Q: What does GGA-PBEsol give for B2 TiAl (Pm-3m)?
A: The volume is 15.7 Å³ per atom.

Task: estimate the SevenNet-l3i5 (machine-learned potential) result for AlGa₂PAs₂ (I4̄m2, No. 119) (+3% uniaxial strain parallel to [100]).
Answer: volume 22.9 Å³ per atom

Q: What does DFT-LDA give for Zr₂AgCu (P4mm, No. 99)?
A: The volume is 17.7 Å³ per atom.

Task: estimate the HSEsol result for moncheite (PtTe₂).
Answer: volume 24.2 Å³ per atom
As measured, it has a volume of 24.43 Å³/atom (diffraction).

Task: estimate the DFT-LDA result for ordered Mg₀.₂₅Hg₀.₇₅S (P4̄3m, No. 215).
Answer: volume 23.9 Å³ per atom

Q: What does GGA-PBEsol give for PbSnSSe (R3m) (at 0.5 GPa)?
A: The volume is 25.8 Å³ per atom.

Task: estimate the N12-SX result for MgAg₂SiSe₄ (I4̄2m, No. 121) (-3% uniaxial strain parallel to [001]).
Answer: volume 25.0 Å³ per atom

Task: estimate the r²SCAN result for OsSi₄As₄ (P1, No. 1).
Answer: volume 18.9 Å³ per atom

Q: What does DFT-LDA give for MgMnPt₂ (Pmmm, No. 47)?
A: The volume is 14.3 Å³ per atom.

Q: What does HSE give for SrCuZnGa₂ (I4̄m2, No. 119)?
A: The volume is 20.1 Å³ per atom.

Task: estimate the r²SCAN result for ordered W₀.₅Mo₀.₅Si₁.₇₅Ge₀.₂₅ (I4mm, No. 107).
Answer: volume 13.6 Å³ per atom

Q: What does HSE give for high-temperature hexagonal BaAl₂O₄ (+0.75% uniaxial strain parallel to [11̄00])?
A: The volume is 15.0 Å³ per atom.
In the lab, unstrained BaAl2O4 (P6322) shows a volume of 14.82 Å³/atom (diffraction).

Q: What does r²SCAN give for Cs2NaLiMn2Te4 (C222) (remark: not the ground state)?
A: The volume is 34.5 Å³ per atom.

Task: estimate the DFT-LDA result for CdPbGeO₄ (Pmc2₁, No. 26).
Answer: volume 13.3 Å³ per atom

Task: estimate the GGA-PBEsol result for Ta₈Si₃C (P3̄m1, No. 164).
Answer: volume 16.4 Å³ per atom

Task: estimate the SevenNet-0 (machine-learned potential) result for Zr₃Ti₂NbN₆ (C2/m, No. 12).
Answer: volume 11.3 Å³ per atom

Task: estimate the r²SCAN result for Mn₅Fe (P6̄2m, No. 189).
Answer: volume 10.3 Å³ per atom

Task: estimate the GGA-PBEsol result for LaPt₄Zn₂ (I4/mmm, No. 139).
Answer: volume 17.0 Å³ per atom

Task: estimate the r²SCAN result for TaNb₃C₃ (R3m, No. 160).
Answer: volume 12.4 Å³ per atom

Q: What does mBEEF give for ordered Na₀.₅Li₀.₅AlTe₂ (I4̄, No. 82)?
A: The volume is 32.3 Å³ per atom.

Q: What does HSE give for Ca₂PbS₃ (P3̄m1, No. 164)?
A: The volume is 24.4 Å³ per atom.

Q: What does GGA-PBEsol give for BeCdO2 (I-42d)?
A: The volume is 10.4 Å³ per atom.

Task: estimate the MS0 result for TaMn₂Ga (P4/mmm, No. 123) (remark: doubtful: it relaxed to a cell whose proportions differ from the given one's by over 8%).
Answer: volume 13.2 Å³ per atom

Task: estimate the HISS result for ordered AlSn₀.₅Ge₀.₅Se₁.₅S₀.₅ (Cm, No. 8).
Answer: volume 24.1 Å³ per atom

Q: What does r²SCAN give for Cu₃Si₂ (C2/m, No. 12)?
A: The volume is 12.4 Å³ per atom.

Q: What does r2SCAN+rVV10 give for TiV₂Mn (Immm, No. 71)?
A: The volume is 13.1 Å³ per atom.

Task: estimate the GGA-PBEsol result for LaAuInGa2 (C2).
Answer: volume 21.6 Å³ per atom

Task: estimate the PET-OMat-S (machine-learned potential) result for ordered W₀.₅Mo₀.₅SiC₂ (P3m1, No. 156).
Answer: volume 11.6 Å³ per atom

Q: What does r²SCAN give for K (Im-3m)?
A: The volume is 76.4 Å³ per atom.
Measurements on it find a volume of 75.62 Å³/atom (diffraction).

Task: estimate the N12 result for CaB₂O₄ (Cccm, No. 66).
Answer: volume 9.4 Å³ per atom
In the lab, CaB2O4 (Pccn) shows a volume of 10.35 Å³/atom (diffraction).

Task: estimate the GGA-PBEsol result for MoPt2-type CrNi₂.
Answer: volume 10.5 Å³ per atom

Q: What does r²SCAN give for La₂Pt₂Zn (Immm, No. 71)?
A: The volume is 22.8 Å³ per atom.